{"formula": "spinel LiTi₂O₄", "observed": "Debye temperature 700 K (normal spinel, ceramic, 0 K, calorimetric, heat-pulse calorimetry)", "xc": "r2SCAN+D3", "longitudinal speed of sound [km/s]": 7.99, "transverse speed of sound [km/s]": 4.42, "Debye temperature [K]": 669}
{"formula": "PbTaSe2", "sg": "P-6m2", "observed": "Debye temperature 145 K (single crystal, calorimetric, low-temperature heat capacity)", "xc": "vdW-DF3-opt2", "longitudinal speed of sound [km/s]": 3.18, "transverse speed of sound [km/s]": 1.53, "Debye temperature [K]": 154}
{"formula": "boron carbide", "sg": "Cm", "observed": "B4C (R-3m): longitudinal speed of sound 14080 m/s (ceramic, hot-pressed armor-grade), transverse speed of sound 8900 m/s (300 K); B4C (rhombohedral, R-3m): Debye temperature 1300 K", "xc": "optB88-vdW", "longitudinal speed of sound [km/s]": 14.1, "transverse speed of sound [km/s]": 8.93, "Debye temperature [K]": 1505}
{"formula": "β-iron disilicide", "observed": "Debye temperature 613 K (calorimetric)", "xc": "rev-vdW-DF2", "longitudinal speed of sound [km/s]": 8.41, "transverse speed of sound [km/s]": 5.07, "Debye temperature [K]": 721}
{"formula": "La2S3", "sg": "Pnma", "observed": "Debye temperature 317 K (α)", "xc": "optB86b-vdW", "longitudinal speed of sound [km/s]": 4.96, "transverse speed of sound [km/s]": 2.69, "Debye temperature [K]": 306}
{"formula": "Gd₃Ga₅O₁₂ garnet", "observed": "longitudinal speed of sound 6.393 km/s (garnet, single crystal, 298 K, Hill average of single-crystal constants, adiabatic, ultrasonic pulse), transverse speed of sound 3.529 km/s (garnet, single crystal, 298 K, Hill average of single-crystal constants, adiabatic, ultrasonic pulse), Debye temperature 515 K (garnet, from elastic constants)", "xc": "PBE+D3", "longitudinal speed of sound [km/s]": 6.13, "transverse speed of sound [km/s]": 3.35, "Debye temperature [K]": 486}
{"formula": "rutile nickel fluoride", "observed": "longitudinal speed of sound 6.147 km/s (rutile, 300 K, isotropic Hill average from single-crystal elastic constants, ultrasonic pulse), transverse speed of sound 3.088 km/s (rutile, 300 K, isotropic Hill average from single-crystal elastic constants, ultrasonic pulse), Debye temperature 459 K (single crystal, from elastic constants)", "xc": "PBE+D3", "remark": "D3 may have made this false", "longitudinal speed of sound [km/s]": 5.93, "transverse speed of sound [km/s]": 2.87, "Debye temperature [K]": 416}
{"formula": "V4O7", "sg": "P-1", "observed": "Debye temperature 729 K", "xc": "r2SCAN+U", "longitudinal speed of sound [km/s]": 8.51, "transverse speed of sound [km/s]": 4.44, "Debye temperature [K]": 680}